DFT results

With vdW-DF2, we obtain for In4PAsSb2 [I-42m, tetragonal] (remark: doubtful: it includes the strain energy of another functional's geometry) an energy relative to the P-4m2 order of -4.227 meV/atom.
Calculations on Pt5Ni4Au [P4/mmm, tetragonal] with LDA yield a density of states within about 0.2 eV of the Fermi level of 1.567 states/eV per atom, a spin polarisation near the Fermi level of -12.52 % and a largest spin moment on one atom of 0.415 μB.
Calculations on AuAgO2 [R-3m, rhombohedral] (on the lattice of ScAgO2) with mBEEF yield a density of states within about 0.2 eV of the Fermi level of 0.618 states/eV per atom and a mean Fermi velocity of 2.401 10⁵ m/s.
With AM05, we obtain for FeMnSe3 [P2_1/m, monoclinic] a density of states within about 0.2 eV of the Fermi level of 0.893 states/eV per atom, a spin polarisation near the Fermi level of -56.22 % and a largest spin moment on one atom of 2.689 μB.
With HSE06, we obtain for CuZnHgBSe4 [I-4] (+1% uniaxial strain along [100]) a volume of 21.1 Å³ per atom.
With LDA (VWN), we obtain for MnCdS2 [P-4m2, tetragonal] (remark: not the ground state) a largest spin moment on one atom of 4.090 μB.
With r²SCAN+rVV10, we obtain for PbGe2Cl6 [C2/m, monoclinic] (-2% uniaxial strain along [100]) a lattice constant a of 12.71 Å, a lattice constant b of 7.780 Å, a lattice constant c of 5.961 Å, a density of 3.354 g/cm³, a mean distance to the nearest neighbour of 2.398 Å and a shortest distance from Ge to its first shell of neighbours of 2.334 Å.
With r²SCAN, we obtain for ordered Mg0.4Zn0.6Se [Imm2, orthorhombic] a mean electron effective mass of 0.16 electron masses.
With MS-B86bl, we obtain for Cs2RbCrF6 [Fm-3m, cubic] a largest spin moment on one atom of 2.868 μB.
Calculations on HfPb [Cmcm, orthorhombic] with r²SCAN yield a volume of 23.5 Å³ per atom.
With WC, we obtain for Cd4Sb2Te [I4/mmm, tetragonal] a density of states within about 0.2 eV of the Fermi level of 0.647 states/eV per atom.
Calculations on Rh2Pd3Pt3 [C222, orthorhombic] with r²SCAN+SOC yield a volume of 14.7 Å³ per atom.
Calculations on CsAuSe2 [P4/mbm] with PBEsol yield a mean electron effective mass of 0.52 electron masses.
With PET-OMat-S (machine-learned potential), we obtain for LaRuMnSi2 [I-4m2, tetragonal] (remark: without LO-TO splitting) a highest zone-center phonon frequency of 357 cm⁻¹.
Calculations on Ga6N2P3As [P3m1, trigonal] (+4.5% shear strain between [1-100] and [0001]) with PBEsol yield an energy relative to the unstrained cell of 4.957 meV/atom and a shear stress of 1.991 GPa.
With HSE06, we obtain for NbMoTe4 [Amm2, orthorhombic] a calculated band gap of 0.00 eV.
With LDA, we obtain for Ba2SBr2 [R-3m, rhombohedral] (on the lattice of Pb2SBr2) a calculated band gap of 2.58 eV.
With evGW0@PBEsol, we obtain for C10H16N2O8Pd [P1, triclinic] a calculated smallest direct gap of 5.710 eV.
Calculations on metallic rhodium [R-3m, rhombohedral] (at 3 GPa) with PBEsol yield a volume of 13.4 Å³ per atom. In the lab, Rh (Fm-3m) at ambient pressure shows a volume of 13.75 Å³/atom (diffraction).
Calculations on Fe6GaIn [P4/mmm] (on the lattice of Fe6GaAl) with r²SCAN yield a bulk modulus of 216 GPa.
Calculations on CoInSn [P4mm, tetragonal] (at 4 GPa) with LDA yield a density of states within about 0.2 eV of the Fermi level of 0.666 states/eV per atom, a spin polarisation near the Fermi level of -20.11 % and a largest spin moment on one atom of 0.475 μB.
With evGW0@r²SCAN, we obtain for Sc2In2As3F3 [C2, monoclinic] (on the lattice of Sc2In2P3F3) a calculated smallest direct gap of 0.854 eV and a median energy of the optical transitions of 3.647 eV.
With MS-B86bl, we obtain for Ca5Bi2O2 [P4/mmm, tetragonal] a formation energy of -1.72 eV per atom.
With r²SCAN, we obtain for HfAl2F8 [C2/m, monoclinic] (-2% biaxial strain in the (010) plane) a hole mass (harmonic mean over directions) of 2.269 m_e, an energy relative to the unstrained cell of 7.615 meV/atom and a mean in-plane stress, positive in tension of -4.199 GPa.